{"formula": "gamma′-Ni3Al", "sg": "Pm-3m", "experiment": "bulk modulus = 173.9 GPa (single crystal)", "xc": "AM05", "bulk modulus [GPa]": 207}
{"formula": "Heusler GaHfPd2", "xc": "HSEsol", "volume [Å³ per atom]": 15.8}
{"formula": "cesium manganese tribromide (CsMnBr3)", "sg": "P6_3/mmc", "xc": "BEEF-vdW", "formation energy [eV per atom]": -1.38}
{"formula": "LuNi", "sg": "Pnma", "xc": "rVV10", "lattice constant a [Å]": 6.902, "lattice constant b [Å]": 4.105, "lattice constant c [Å]": 5.350}
{"formula": "C14 GdRu2", "experiment": "formation enthalpy = -65.1 kJ/mol (powder, direct synthesis calorimetry)", "xc": "revPBE", "formation energy [eV per atom]": -0.25}
{"formula": "lacunar spinel AlS8V4", "sg": "F-43m", "xc": "MS2", "net magnetic moment [μB per atom]": 0.54}
{"formula": "cubic ETO", "experiment": "a = 3.897 Å (perovskite type)", "xc": "B3LYP", "lattice constant a [Å]": 3.929}
{"formula": "cubic STO", "sg": "Pm-3m", "experiment": "formation enthalpy = -1670.7 kJ/mol (cubic, 298 K)", "xc": "GGA-PBEsol", "formation energy [eV per atom]": -3.26}
{"formula": "double perovskite tricalcium tungstate", "experiment": "volume = 12.91 Å³/atom (diffraction)", "xc": "BLYP", "volume [Å³ per atom]": 13.5}
{"formula": "monoclinic thorium dicarbide", "experiment": "a = 6.691, b = 4.231, c = 6.744 Å (monoclinic C2/c, powder, on the paper's own axes)", "xc": "vdW-DF2", "lattice constant a [Å]": 6.917, "lattice constant b [Å]": 4.333, "lattice constant c [Å]": 6.942, "cell angle β [degrees]": 103.17}
{"formula": "BaMn2P2", "sg": "I4/mmm", "experiment": "ordered moment = 4.2 μB (ThCr2Si2-type tetragonal, powder, for Mn, neutron diffraction)", "xc": "GGA-PBE", "spin moment of Mn [μB]": 2.87}
{"formula": "elpasolite cesium silver antimony chloride", "case": "structure relaxed with r2SCAN+rVV10", "xc": "r²SCAN0", "computed band gap [eV]": 3.01}